Cd3Se2SnTe2 (Fmm2, orthorhombic) by DFT-PBEsol -> V/N 25.6 A^3/atom
Cs2K2P2Zn (R-3m, rhombohedral) by PET-MAD-S 1.6 (machine-learned potential) -> V/N 38.5 A^3/atom
CaCl3ISr (R3m, rhombohedral) by DFT-PBEsol -> V/N 30.1 A^3/atom
RbS2Y (P63/mmc, hexagonal) by DFT-PBEsol -> V/N 26.4 A^3/atom; vs expt.: RbS2Y (R-3m): volume = 26.95 Å³/atom (302 K, diffraction)
Ag2Au2Mg2ScZr (P-4m2, tetragonal) by DFT-PBEsol -> V/N 18.3 A^3/atom
AgAl2CuO4 (P-6m2, hexagonal) by MACE-MPA-0 (machine-learned potential) -> V/N 10.9 A^3/atom
Cr2PSiY (I4mm, tetragonal) by DFT-r2SCAN (remark: not the ground state) -> V/N 16.1 A^3/atom
VAg2 (P6/mmm) by DFT-r2SCAN (remark: not the ground state; doubtful) -> V/N 15.9 A^3/atom
GaAl3N4 (R3m), +2% biaxial strain in the (0001) plane by DFT-r2SCAN -> V/N 11.0 A^3/atom
O8PbSiSn5 (Imm2, orthorhombic) by DFT-r2SCAN -> V/N 18.7 A^3/atom
BaMg3O4 (Cmmm, orthorhombic) by DFT-PBEsol -> V/N 12.3 A^3/atom
CuHfTiZn (P4mm, tetragonal) by PET-OMat-S (machine-learned potential) -> V/N 16.4 A^3/atom
Nb5Si (Cmmm, orthorhombic) by HISS -> V/N 17.0 A^3/atom
TiInSeS (R3m) by DFT-r2SCAN -> V/N 22.2 A^3/atom
AuPdZn (I4mm, tetragonal), +2.25% isotropic strain within the (001) plane by MS-PBEl -> V/N 15.0 A^3/atom
hcp Pd by DFT-r2SCAN -> V/N 15.0 A^3/atom; vs expt.: Pd (Fm-3m): volume = 14.75 Å³/atom (diffraction)